DFT results

BaCaAs$_{2}$O$_{7}$ (P-1) / r²SCAN / shortest As–O bond length 1.66 Å / shortest Ca–O bond length 2.28 Å / shortest Ba–O bond length 2.64 Å
ScPt$_{12}$Sn$_{3}$ (P4/mmm) / r²SCAN / number of electrons in occupied 3d states per Sc atom 1.8 / centre of gravity of the occupied Sc 3d states with respect to the Fermi energy -3.20 eV / number of electrons in occupied 5d states per Pt atom 9.0 / centre of gravity of the occupied Pt 5d states with respect to the Fermi energy -3.43 eV / number of electrons in occupied 5s states per Sn atom 1.4 / centre of gravity of the occupied Sn 5s states with respect to the Fermi energy -8.15 eV
TiW (Cmmm) / r²SCAN / D(E$_{F}$) with spin-orbit interaction 1.08 per eV per atom / E$_{coh}$ with spin-orbit coupling 6.12 eV/atom
Ti$_{2}$PdSi$_{2}$ (C2/m) / r²SCAN / bare Drude plasma energy 2.41 eV / unscreened plasma energy (minimum over polarisation directions) 2.20 eV / lowest-energy plasmon 18.44 eV / solar absorptance α$_{s}$ (opaque) 45 % / visible light transmission (VLT) through a 10 nm film 25 % / width of the hyperbolic frequency range 0.00 eV
Tl$_{2}$PbRuF$_{8}$ (P2/m) / r²SCAN / energy separation to the next valence band of the same spin 0.60 eV
C$_{7}$H$_{15}$F$_{6}$N$_{2}$O$_{2}$P (P2$_{1}$) / r2SCAN+rVV10 / formation energy relative to the convex hull 186 meV per atom / atomization energy per atom 4.27 eV/atom / ρ$_{calc}$ 1.85 g/cc
Ba$_{8}$As$_{5}$O (I-4) / r2SCAN+rVV10 / total magnetic moment per atom 0.00 μB per atom
γ-SeO$_{2}$ / r2SCAN+rVV10 / volume per atom 13.9 Å³/atom [expt.: SeO2 (P42/mbc): volume 14.75 Å³/atom (286 K, diffraction)]
ordered Hf$_{0.5}$Zr$_{0.5}$Ru (P4/mmm) / r²SCAN / interband part of Im ε(ω) at a photon energy of 3 eV 19 / interband part of Im ε(ω) at a photon energy of 5 eV 16
HfBe$_{5}$ (P6/mmm) / r²SCAN / interband part of Im ε(ω) at a photon energy of 0.5 eV 43 / interband part of Im ε(ω) at a photon energy of 0.75 eV 32 / interband part of Im ε(ω) at a photon energy of 1 eV 26 / interband part of Im ε(ω) at a photon energy of 1.25 eV 22 / interband part of Im ε(ω) at a photon energy of 1.5 eV 20 / interband part of Im ε(ω) at a photon energy of 2 eV 19
K$_{2}$NaIn$_{3}$I$_{6}$ (C2/m) / r2SCAN+rVV10 / shortest Na–I bond length 3.14 Å / shortest In–I bond length 3.37 Å / shortest K–I bond length 3.43 Å
C$_{12}$H$_{24}$Br$_{2}$CaN$_{6}$O$_{7}$ (C2) / r2SCAN+rVV10 / mean atoms-in-molecules (AIM) charge on Ca 1.68 e / mean atoms-in-molecules (AIM) charge on C 0.67 e / mean atoms-in-molecules (AIM) charge on O -1.27 e / mean atoms-in-molecules (AIM) charge on N -1.27 e / mean atoms-in-molecules (AIM) charge on H 0.34 e / mean atoms-in-molecules (AIM) charge on Br -0.73 e
Sc2HfZn5 (I4/mmm) / r²SCAN / formation enthalpy -0.29 eV/atom
Li2Sc2NpS6 (C2/m) / r²SCAN / energy separation to the next valence band of the same spin 0.00 eV
CaFeP4O12 (C2/c) / r2SCAN+U / elastic constant C$_{44}$ 60.1 GPa / elastic constant C$_{55}$ 30.0 GPa / elastic constant C$_{66}$ 26.8 GPa / elastic constant C$_{15}$ 8.5 GPa / elastic constant C$_{25}$ -8.9 GPa / elastic constant C$_{35}$ -8.8 GPa
FeNi$_{6}$Ag (P4/mmm) / r²SCAN / mean atoms-in-molecules (AIM) charge on Fe 0.52 e / mean atoms-in-molecules (AIM) charge on Ni -0.06 e / mean atoms-in-molecules (AIM) charge on Ag -0.18 e
Sr$_{5}$Co$_{2}$N$_{4}$ (P4/ncc) / r²SCAN / first-order pressure coefficient of the electronic gap 11.0 meV/GPa / theoretical derivative of the band gap with respect to ln V -0.64 eV / theoretical change in the smallest direct energy gap per unit volumetric strain -0.66 eV / d(log moment)/d(log volume) 0.21 / B 57.9 GPa
Ca$_{2}$YSbO$_{6}$ (R-3) / r2SCAN shifted to the HSE06 gap / ordinary refractive index at 589 nm 1.90 / n$_{c}$(589 nm) 1.87
LiPaPd$_{2}$As$_{2}$ (P-3m1) / r²SCAN / principal component of the electric field gradient at the lithium site 0.08 ×10²¹ V/m² / asymmetry parameter of the electric field gradient at Li 0.00 / magnitude of the Li quadrupole coupling constant 0.077 MHz / maximum lithium nuclear quadrupole resonance (NQR) frequency 0.039 MHz / principal component of the electric field gradient at the arsenic site 4.62 ×10²¹ V/m² / asymmetry parameter of the electric field gradient at As 0.00
Sc$_{2}$RhGa$_{5}$ (I4/mmm) / r²SCAN / principal component of the electric field gradient at the scandium site -1.63 ×10²¹ V/m² / asymmetry parameter of the electric field gradient at Sc 0.01 / magnitude of the Sc quadrupole coupling constant 8.68 MHz / maximum scandium nuclear quadrupole resonance (NQR) frequency 1.86 MHz
Cs$_{3}$Ce$_{2}$TbS$_{6}$ (C2/m) / r2SCAN+rVV10 / formation enthalpy -2.14 eV/atom
Ga$_{7}$S$_{10}$ (R32) / r²SCAN / m$_{h}$* (ab plane) 37 mₑ / hole effective mass along the c axis 2.8 mₑ
LaRhPdSn2 (P21/m) / r²SCAN / volume per atom 22.4 Å³/atom
ZrCl$_{4}$ (P2/c) / r2SCAN+rVV10 / elastic constant C$_{46}$ -2.6 GPa